ordered In0.6Al0.4P0.6Sb0.4 (Imm2), +0.5% uniaxial deformation along [100]; DFT (PBEsol); volume 26.7 Å³/atom
Al2Co3Zr (P4/mmm); DFT-LDA; volume 12.3 Å³/atom
WC (P6_3/mmc); DFT (PBEsol); volume 10.3 Å³/atom; vs expt.: WC (P-6m2): volume = 10.38 Å³/atom (diffraction)
Cd3SnSe4 (I4/mmm); PET-MAD-S 1.6 (machine-learned potential); volume 23.9 Å³/atom
BeZn3S3Se (Cm); r2SCAN meta-GGA; volume 18.9 Å³/atom
8H-SiC (P6_3mc), (11-20) biaxial strain, ε = -0.8%; r2SCAN meta-GGA; volume 10.2 Å³/atom; vs expt.: unstrained SiC (8-layer polytype, P63mc): volume = 10.34 Å³/atom (diffraction)
Co3PdGeSi3 (R3), at a pressure of 10 GPa; PET-OMAD-S (machine-learned potential); volume 11.2 Å³/atom
Ni3Rh3Al2 (Pmmm); HSE06 hybrid DFT (remark: doubtful); volume 12.7 Å³/atom
SrIn2O4 (Ama2), +1.5% biaxial strain in the (001) plane; PET-OMAD-S+D3(BJ) (machine-learned potential); volume 17.3 Å³/atom; vs expt.: unstrained SrIn2O4 (Pnma): volume = 13.10 Å³/atom (diffraction)
SnSi5 (P3m1); PET-OMat-S (machine-learned potential); volume 22.7 Å³/atom
CuLaBaS2Se (Cmcm); r2SCAN meta-GGA; volume 26.7 Å³/atom
HgZnCd4Se5Te (Cm), -1.5% uniaxial deformation along [001]; PET-OMat-S (machine-learned potential); volume 29.8 Å³/atom